Calculated properties

Formula & Space group & System & Theory & Remark & Theoretical band gap [eV] & experiment \\
\hline
SnHfMoS$_{6}$ & P3m1 & at 2 GPa & rVV10 & - & 0.00 & - \\
ordered GaP$_{0.5}$As$_{0.5}$ & R-3m & - & DFT-HSE06 & - & 1.11 & GaP0.5As0.5 (alloy, F-43m): band gap = 2.0 eV (300 K) \\
NbV$_{2}$Ge$_{6}$ & C222 & -1.5% biaxial strain in the (010) plane & DFT-PBEsol & - & 0.00 & - \\
Al$_{4}$N$_{2}$AsP & P3m1 & at 10 GPa & MS2 & - & 0.00 & - \\
CaIn$_{2}$Sb & P4/mmm & at 1.5 GPa & mBEEF & - & 0.00 & - \\
Ag$_{2}$AlFeCl$_{6}$I$_{2}$ & P1 & spins alternating (010) planes & B1WC & - & 2.33 & - \\
Sc$_{3}$Au$_{2}$Zn$_{4}$ & C2/m & - & DFT-HSE06 & - & 0.00 & - \\
C$_{7}$H$_{9}$NO$_{2}$S & P1 & - & revM11 & - & 10.42 & - \\
C$_{18}$H$_{12}$P$_{4}$ & P-1 & - & DFT-r2SCAN & - & 1.07 & - \\
RuPt & Pmma & - & DFT-HSE06 & - & 0.00 & - \\
ScNiCuAl & P-3m1 & - & TM & - & 0.00 & - \\
ReTa2S6 & Cm, No. 8 & - & vdW-DF3-opt2 & - & 0.00 & - \\
CsHSb$_{2}$MoO$_{9}$ & P2$_{1}$/c & - & DFT-r2SCAN & - & 2.71 & - \\
Tb$_{2}$O$_{2}$S & I4/mmm & - & PBE0 & - & 3.99 & - \\
Pd4AuCuSn2 & Pmmm & -3% biaxial strain in the (001) plane & SOGGA11 & - & 0.00 & - \\
PbSnTe2 & P1 & - & rev-vdW-DF2 & - & 0.26 & - \\
demicheleite-(Br) (BiSBr) & - & +3.6% biaxial strain in the (010) plane, other dimensions held & DFT (LDA) & - & 1.85 & unstrained BiSBr (Pnma): band gap = 1.95 eV (experimental value quoted from Springer Materials) \\
GaIn5As3Sb3 & Pmm2 & - & DFT-HSE06 & - & 0.20 & - \\
CdAg$_{3}$ & Pm-3m & - & vdW-DF-cx & - & 0.00 & - \\
KLaHf$_{2}$O$_{6}$ & Amm2 & at 7.5 GPa & HSE06@PBE & - & 5.34 & - \\
GaAlBSb$_{3}$ & Cm & P1 order with 57% unlike pairs & GW (G0W0 from r²SCAN) & - & 0.85 & - \\
LaCoGe & P4/nmm & spins alternating (001) planes & DFT-HSE06 & - & 0.00 & - \\
InAl$_{5}$As$_{5}$Sb & Cm & +0.8% uniaxial strain along [010] & B1WC & - & 1.75 & - \\
In3GaTeSe2S & Cm & Cm order with 50% unlike pairs & r²SCANh & - & 1.44 & - \\
Sr$_{2}$HfNbSe$_{6}$ & P4/mmm & - & vdW-DF & - & 0.00 & - \\
FeRu$_{5}$Si$_{4}$ & P4/mmm & - & DFT-HSE06 & not the ground state & 0.00 & - \\
TiCo$_{8}$ & I4/mmm & -2.4% uniaxial strain along [001] & DFT-r2SCAN & doubtful & 0.00 & - \\
PbHgSeTe & P3m1 & on the lattice of CdHgSeTe & BEEF-vdW & - & 0.15 & - \\
TiSiC$_{2}$ & P6$_{3}$mc & on the lattice of HfSiC2 & GW (G0W0 from PBEsol) & - & 1.66 & - \\
Sb2SSeTe & C2/m & (100) plane strained biaxially by -3%, remaining dimensions unchanged & r²SCAN+D3(BJ) & - & 0.00 & - \\
phenanthrene (C$_{14}$H$_{10}$) & - & at 4 GPa & HSE06+D3(BJ) & - & 3.29 & - \\
SrAg$_{2}$Te$_{2}$ & P-3m1 & - & HISS & - & 2.11 & - \\